Calculated properties

We ran PBE on the (001) surface of Co2Cu2Al (I4/mmm) (21.9 Å film) and found that its surface energy is 1.5 J/m2.

We ran PBE on a (110)-oriented ordered Sc0.5In0.5N surface (#123) (d_slab = 9.2 Å) and found that its electron affinity is 3.8 eV.

When IrPd (P4/mmm) is calculated with PBE, the density of states within about 0.4 eV of the Fermi level is 1.383 states/eV per atom, the Drude plasma energy (mean over directions) is 7.433 eV, the Drude plasma energy (in the basal plane) is 7.517 eV, the Drude plasma energy (along c) is 7.261 eV, the resistivity times mean free path, ρλ (mean over directions) is 5.008 10⁻¹⁶ Ω m² and the resistivity times mean free path, ρλ (in the basal plane) is 5.065 10⁻¹⁶ Ω m².

When a neutral missing Bi atom in cubic Li3Bi (calculated in a cell of 32 atoms) is calculated with PBEsol0, the net spin moment of the cell is 1 μB and the largest spin moment on one atom is 0.019 μB.

We ran PBEsol on A15 Mo3Al (Pm-3n) and found that its bulk modulus is 241 GPa.

When Zn6Se3TeS2 (#3) is calculated with HSEsol (remark: doubtful: it includes the strain energy of another functional's geometry), the energy of mixing from Zn2SeTe and Zn2SeS in the P2 structure is 14.93 meV/atom.

We ran HSE06@PBE on an atomically thin sheet of Hf3S5Se (#8) (layer number N = 1) and found that its computed smallest direct gap is 2.035 eV. In experiments on bulk Hf3S5Se (alloy, P-3m1), the band gap is 1.73 eV (300 K, optical absorption edge).

We ran PBE+D3(BJ) on an atomically thin sheet of Sn2ZnO3 (#11) (number of layers: 2) and found that its computed smallest direct gap is 1.565 eV.

When a (11-20)-oriented PbCdSSe surface (#156) (d_slab = 6.1 Å) is calculated with r2SCAN, the electron affinity is 3.6 eV.

When a Sn-on-As substitution in Fe2AsI (#99) (25% Sn-doped) is calculated with LDA, the density of states within about 0.4 eV of the Fermi level is 0.740 states/eV per atom, the spin polarisation near the Fermi level is -9.17 %, the net spin moment of the cell is 18.16 μB and the largest spin moment on one atom is 2.198 μB.

We ran PET-OMAD-S+D3(BJ) (machine-learned potential) on an atomically thin sheet of ordered W0.5Mo0.5O2 (#8) (number of layers: 2) and found that its cleavage energy is 0.6 J/m2.

We ran PBE on a (11-20)-oriented ordered Ga0.5Al0.5P surface (#160) (d_slab = 3.9 Å) and found that its ionization potential is 5.8 eV.

When Mn2Sb (#129) is calculated with PBEsol (remark: not the ground state), the magnetic moment is 1.7 μB/atom. Measurements on it find a saturation moment per atom of 0.633 μB.

We ran RPBE on CoNiSi2 (#31) and found that its computed band gap is 0.0 eV.

When a neutral missing O atom in CsOs2O6 (#141) (calculated in a cell of 36 atoms) is calculated with PW91, the density of states within about 0.4 eV of the Fermi level is 0.554 states/eV per atom.

When LiAg2 (P-3m1) is calculated with PBE+D3, the density of states within about 0.2 eV of the Fermi level is 0.274 states/eV per atom and the mean Fermi velocity is 11.13 10⁵ m/s.

When a neutral missing Pd atom in Heusler LiPd2Ge (#225) (pure-element reservoirs, 32-atom supercell) is calculated with PET-OMAD-S (machine-learned potential), the formation energy is 1.0 eV.

When Br substituting for O (next to 2 Ta and 1 W) in TaWO4 (Cmmm) (3.12% Br) is calculated with r2SCAN+rVV10 (remark: doubtful: the cell isn't fully relaxed), the density of states within about 0.4 eV of the Fermi level is 0.402 states/eV per atom.

We ran HSE06@PBE on a sheet of BN (P-6m2) (3 layers) and found that its computed band gap is 5.7 eV. Experimentally, BN (P-6m2) has an optical gap of 5.83 eV (film, 1 layer, UV-vis absorption).

When an atomically thin sheet of ScNbPTe2 (#160) (number of layers: 3) is calculated with PBE+D3(BJ), the density of states within about 0.2 eV of the Fermi level is 0.705 states/eV per atom.

We ran LDA on a Se-on-P substitution in Ga3PAs2 (#156) (+0.5% equibiaxial strain in (0001) ∥ cubic {111}, replacing 1 in every 4) (remark: doubtful: it includes the strain energy of another functional's geometry) and found that its substitution energy is 0.2 eV.

We ran PBE on a (100)-oriented ZrLiSiAs surface (#129) (d_slab = 5.4 Å) (remark: doubtful: it includes the strain energy of another functional's geometry) and found that its surface energy is 1.7 J/m2.

When the (110) surface of GdVO4 (I41/amd) (5.1 Å film) is calculated with PBE, the ionization potential is 7.4 eV.

We ran MACE-MPA-0 (machine-learned potential) on AlGa3N2P2 (Pm) and found that its bulk modulus is 85 GPa.